formula  symmetry  case  method  remark  result  observed
Cs2KH6N3  Cm  -  DFT-HSE06  -  density ρ 2.738 g cm⁻³; average nearest-neighbor distance 1.493 Å; lattice parameter along the a axis 13.05 Å; b 4.817 Å; length of lattice vector c 7.206 Å; conventional-cell β 109.2 degrees  -
BaCu2O2  I41/amd  +4.5% shear strain between [100] and [001]  DFT (LDA)  -  strain-induced change in total energy 1.612 meV per atom; shearing stress 0.743 GPa  -
SrCu2Ga3  P6/mmm  -  DFT-r2SCAN  -  bulk resistivity at room temperature 11.8 μΩ-cm  -
Y2O2BrI  P4mm  -  r2SCAN+D3(BJ)  -  theoretical energy gap 3.99 eV  -
ordered BaS0.5Se0.5  P4/mmm  on the lattice of Sr2SSe  DFT-r2SCAN  without LO-TO splitting  highest-frequency Γ mode without LO–TO splitting 203 1/cm  -
SnGe4Si  Imm2  at 4.5 GPa  DFT-PBEsol  -  V/N 22.7 Å3/atom  -
Pb3Sn3Se2S4  P1  -  DFT (LDA)  -  V/N 25.9 Å3/atom  -
Pb2GeSn  Pmm2  -  DFT-r2SCAN  without LO-TO splitting  highest-frequency Γ mode without LO–TO splitting 192 1/cm  -
Ag2CuSiSSe3  Cm  -  DFT-HSE06  -  theoretical energy gap 0.00 eV  -
SrCaAg2P2  P-3m1  -  DFT-HSE06  -  theoretical Eg (direct) 0.933 eV  -
GeO2  Pbca  -  DFT-PBEsol  -  total (electronic + ionic) dielectric constant 13.1  GeO2 (P42/mnm): static permittivity 14.5 (single crystal, in the basal plane, infrared reflectance)
Sc2S3  R-3  at 1 GPa  DFT-HSE06  -  theoretical energy gap 2.41 eV  Sc2S3 (Fddd) at ambient pressure: band gap 2.8 eV
Mn2OsC6As6  P-31m  -  PBEsol+DMFT  -  highest long-lived on-site d-electron moment in the paramagnetic (PM) phase 4.673 μB; maximum instantaneous local moment of a d shell 4.712 μB  -
fcc Ru  -  -  DFT-r2SCAN  -  lattice parameter along the a axis 3.790 Å; density ρ 12.34 g cm⁻³; average nearest-neighbor distance 2.680 Å; mean nearest-neighbour (NN) distance of ruthenium for a coordination number of 12 2.680 Å  Ru (hexagonal close packed, P63/mmc): density 12.2 g/cm³
Fe3PtNi2  Cmmm  -  EAM (force field)  without LO-TO splitting  highest-frequency Γ mode without LO–TO splitting 285 1/cm  -
Au2Sb  Fm-3m  -  SevenNet-l3i5 (machine-learned potential)  -  V/N 24.3 Å3/atom  -